According to PET-OMAD, on a structure that it relaxed and DFT didn't, wurtzite LiCl (partner: Li(001)) has a ML force field W_adh for the interface with Li(001) (MLFF-optimised structure, not re-optimised by DFT) of 0.33 J/m², a wetting ratio with the lithium (001) surface predicted by a machine-learning force field on a geometry optimised by that force field and not by DFT of 0.39 and an interface energy with Li(001) from a machine-learned potential (structure relaxed with that potential, not DFT) of 0.32 J/m².
According to r²SCAN+U, CoFeO3 (space group R3c, No. 161) has a total magnetic moment per atom of 0.0 Bohr magnetons per atom.
According to DFT-r2SCAN, DyNi4B (space group P6/mmm) has a formation energy per atom of -0.5 eV atom⁻¹.
At the DFT-r2SCAN level, CsCl-type CoSi shows a maximum local magnetic moment of 0.97 μB, a magnetic polarization J of 0.51 T, an unsigned degree of spin polarisation at EF of 41 % and an energy advantage of parallel spin alignment over the best alternative arrangement of 61 meV per magnetic atom.
At the DFT-r2SCAN level, Co2FeAl (space group Fm-3m, No. 225) shows a maximum local magnetic moment of 2.93 μB, a magnetic polarization J of 1.29 T and an unsigned degree of spin polarisation at EF of 64 %. Experiment gives Co2FeAl (Fm-3m) a saturation magnetisation of 1.23 T (bulk). Experiment gives CoFe0.5Al0.5 (Pm-3m) an ordered moment of 2.68 μB (film, 10 nm, for Fe, 300 K, XMCD sum rules).
According to DFT-r2SCAN, Cs3MoO3F3 (space group R3, No. 146) has a cell volume per atom of 22 Å³ per atom.
According to PBEsol against the same mixture, MnBe (space group Pm-3m, No. 221) (compare: mixture) has a PBEsol energy relative to the mixture of competing phases of 141 meV/atom.
At the DFT-r2SCAN level, KMnTe2 (space group I-4m2, No. 119) shows a total magnetic moment per atom of 1.0 Bohr magnetons per atom.
According to DFT-r2SCAN, MnFe4Co5 (space group C2/m, No. 12) has a calculated Eg of 0.0 eV.
According to DFT-r2SCAN, CaYMn2Si2 (space group P4mm, No. 99) has an in-plane strain for the best match to the Fe(001) substrate without symmetry breaking of 0.9 %, a minimum matching area on Fe(001) within 2% lattice mismatch of 16 Å², a misfit strain for the best simple symmetry-preserving match to Fe(001) of 0.9 % and a misfit strain for the best simple lattice match to Fe(001) of 0.9 %.
At the DFT-r2SCAN level, CaMn2Si2 (space group I4/mmm) shows a formation energy per atom of -0.5 eV atom⁻¹.
According to DFT-r2SCAN, Ruddlesden-Popper Ba2ZrO4 has a formation energy per atom of -3.4 eV atom⁻¹.
According to DFT-r2SCAN, BaCaSiO4 (space group I-4, No. 82) has a misfit strain for the best simple symmetry-preserving match to Ge(001) of 3.6 %.
At the DFT-r2SCAN level, Mn6NiZnSn (space group P3m1) shows a density of 7.19 g/cc, an E_compound − E_competing phases of 29 meV/atom, a cohesive energy of 3.28 eV atom⁻¹ and a density of states at the Fermi energy of 0.57 per eV per atom.
According to DFT-HSE06, Sr(OH)2 (space group Pnma, No. 62) has a calculated minimum vertical gap between the valence and conduction bands of 6.08 eV.
At the DFT-r2SCAN level, NaMn2AlO4 (space group I-42m) shows a density of 3.72 g/cc, an E_compound − E_competing phases of 44 meV/atom and a cohesive energy of 5.13 eV atom⁻¹.
At the DFT-HSE06 level, orthorhombic YAlO3 shows a calculated Eg of 7.4 eV.
At the DFT-r2SCAN level, Ca9Sb2As4O2 (space group I4/m) shows a calculated minimum vertical gap between the valence and conduction bands of 1.51 eV.
At the DFT-r2SCAN level, SrZn(CO3)2 (space group P-421m, No. 113) shows a total magnetic moment per atom of 0.0 Bohr magnetons per atom.
According to DFT-r2SCAN, Mn3Co2Si3 (space group P63/mcm, No. 193) has a cell volume per atom of 12 Å³ per atom.
According to r²SCAN+rVV10, LiCa4Sb3O (space group I4/mcm, No. 140) has an in-plane strain for the best match to the Si(001) substrate without symmetry breaking of 0.6 %, a minimum matching area on Si(001) within 2% lattice mismatch of 59 Å² and a misfit strain for the best simple lattice match to Si(001) of 0.6 %.
According to DFT-r2SCAN, MnRh (space group Pm-3m, No. 221) (remark: the magnetic order is undecided) has a maximum local magnetic moment of 3.89 μB, a magnetic polarization J of 0.00 T, an unsigned degree of spin polarisation at EF of 0.0 % and an energy advantage of parallel spin alignment over the best alternative arrangement of -1 meV per magnetic atom. In experiments on MnRh (tetragonal CuAu (L1_0) type, P4/mmm), the ordered moment is 2.3 μB (for Mn, 77 K, neutron diffraction).
At the DFT-r2SCAN level, MnNiZn (space group I4mm) shows a density of 7.81 g/cc, an E_compound − E_competing phases of 19 meV/atom, a cohesive energy of 3.33 eV atom⁻¹ and a density of states at the Fermi energy of 0.46 per eV per atom.
At the DFT-r2SCAN level, KCo2S2 (space group I4/mmm, No. 139) (remark: the magnetic order is undecided) shows a total magnetic moment per atom of 0.0 Bohr magnetons per atom.
At the DFT-r2SCAN level, NaMn2GaO4 (space group Pc) shows a maximum local magnetic moment of 3.93 μB, a magnetic polarization J of 0.00 T and an energy advantage of parallel spin alignment over the best alternative arrangement of -123 meV per magnetic atom.
According to DFT-r2SCAN, MnNiAl (space group I4mm, No. 107) has a density of 6.01 g/cc, an E_compound − E_competing phases of 80 meV/atom, a cohesive energy of 4.20 eV atom⁻¹ and a density of states at the Fermi energy of 0.45 per eV per atom.
At the DFT-HSE06 level, anti-Ruddlesden-Popper Ca4Sb2O (space group I4/mmm, No. 139) shows a calculated minimum vertical gap between the valence and conduction bands of 1.84 eV.
At the r²SCAN+U level, LaMnFeO6 (space group P312, No. 149) shows a calculated minimum vertical gap between the valence and conduction bands of 1.76 eV.
According to DFT-r2SCAN, CeNiP (space group P63/mmc, No. 194) has a total magnetic moment per atom of 0.3 Bohr magnetons per atom.
At the r²SCAN+U level, LiFeO2 (space group Pna21) shows a total magnetic moment per atom of 0.0 Bohr magnetons per atom.
According to DFT-HSE06, CaZnOSe (space group P63mc, No. 186) has a calculated Eg of 3.2 eV.
According to DFT-r2SCAN, Be4Co3S7 (space group I-4m2, No. 119) has a formation energy per atom of -0.9 eV atom⁻¹.